Calculated properties

| Formula | Space group | System | Functional | Result | measured |
|---|---|---|---|---|---|
| MgZnIn4O8 | F-43m | - | r2SCAN meta-GGA | effective mass of electrons 0.24 m_0 | - |
| ScTaAlGaSi2 | C2 | - | SCAN | calculated band gap E_g 0.00 eV | - |
| LiMgN(101) surface | No. 131 | 5.8 Å film | HSE06@PBE | calculated minimum direct energy gap 2.089 eV | bulk LiMgN (alloy, Fm-3m): band gap 3.2 eV (photoacoustic spectroscopy) |
| PbMg2S3O12 | P63/m | - | r2SCAN meta-GGA | formation enthalpy -1.99 eV per atom | - |